Computed values

At the r2SCAN level, a (0001) film of Al2O3 (about 13 Å thick) shows a calculated electronic band gap of 5.69 eV.
According to r2SCAN, Sn substituting for Sb in LiZnSb (space group F-43m) (1 in 8) has a unit cell dimension a of 6.337 Å, an average distance from the impurity site to the 8 nearest atoms of 2.706 Å and a volume change per atom of -0.283 %.
At the HSE06 level, a (100)-oriented slab of HfTiO₄ (~8 Å thick, outermost O replaced by Se) shows a calculated electronic band gap of 3.95 eV.
According to PET-OMAD-S (machine-learned potential), LaY3Se4 (space group Pm-3m) has an atomic volume of 24.1 A^3/atom.
At the PBE level, the neutral B interstitial (Bᵢ) in MoP (space group P3m1) (P-rich case, periodic cell with 36 atoms) (remark: doubtful) shows an energy of formation of 2.32 eV.
At the r2SCAN level, RuRhCoAl₃(010) (space group Amm2) (6.2 Å thick film) shows a density of states N(E) averaged over approximately E_F ± 0.2 eV of 0.633 states/eV per atom.
At the LDA level, Sc₄AlInN₆(010) (space group C2/m) (9.4 Å thick film) shows an ionization energy of 3.94 eV.
At the PBE+D3(BJ) level, a sheet of MgAl2H8 (space group P-3m1) (2 layers) (remark: doubtful) shows a mean spacing of neighbouring layers of 5.813 Å.
According to PBEsol+D3(BJ)-ATM, Ru₃Rh (space group Pm3̄m) has a calculated electronic band gap of 0.00 eV.
At the LDA level, a 2D slab of tetragonal SnO (4 monolayers) shows a cleaving energy of 0.57 J m-2.
According to r2SCAN, Al₂GaPAs₂ (space group P1) (remark: doubtful: it includes the strain energy of another functional's geometry) has a formation energy referenced to the P3m1 phases of Ga₃PAs₂ and Al₃PAs₂ of 2.544 meV atom⁻¹.
At the PET-OMat-S (machine-learned potential) level, Zr₂TiPtSi₄ (space group Pm) shows a modulus of rigidity (Hill average) of 48.63 GPa, a Young's modulus E in the Hill approximation of 127.4 GPa and a Poisson's ratio from the Hill-averaged bulk and shear moduli of 0.310.
According to PBE, B27 TiSi(100) (13.1 Å thick film) has a surface energy per unit area of 2.32 J m-2.
At the r2SCAN level, BiSbSTe₂ (space group Pm) shows a calculated minimum vertical band gap of 0.448 eV.
According to PBE, InScO₃(101̄0) (space group P6₃/mmc) (6.0 Å thick film) has an avg. NN distance r_NN of 2.075 Å, a slab thickness between the outermost nuclei of 4.777 Å and a shortest interatomic contact of 1.929 Å.
At the SevenNet-0 (machine-learned potential) level, TiGeSb (space group P4/nmm) shows an atomic volume of 19.1 A^3/atom. In the lab, TiGeSb (P4/nmm) shows a volume of 18.76 Å³/atom (295 K, diffraction).
According to PBEsol, the (010) surface of IrSbTe (space group Pca21) (12.8 Å film) has an E_vac − E_CBM of 4.58 eV.
At the PET-OMat-S (machine-learned potential) level, a neutral Mn vacancy (VMn) (12-fold site) in Mn₆SnBi (space group P6̄m2) (24-atom cell, chemical potentials of the pure elements) shows an energy of formation of 0.98 eV.
At the PW91 level, MnP-type MoAs(001) (space group Pnma) (9.6 Å thick film) shows an E_vac − E_F of 4.63 eV.
At the LDA level, δ-TiH₂(111) (15.3 Å thick film) (remark: doubtful: it includes the strain energy of another functional's geometry) shows a surface energy per unit area of 1.85 J m-2.
At the PBE level, the (100) surface of Zn5S3Te2 (space group C2) (8.9 Å film) shows an E_vac − E_CBM of 3.77 eV.
According to revPBE+D3(BJ), SrBi₃(111) (space group Pm3̄m) (14.4 Å thick film) has a calculated electronic band gap of 0.00 eV. In experiments on bulk SrBi3 (Pm-3m), the band gap is 0 eV (a metal, no gap).
According to LDA, a (0001)-oriented slab of Co (~10 Å thick, outermost Co replaced by Ni) has an E_vac − E_F of 4.98 eV.
According to PW91, YZrPt₂(010) (space group Amm2) (7.0 Å thick film) (remark: doubtful: it includes the strain energy of another functional's geometry) has a surface energy per unit area of 1.51 J m-2.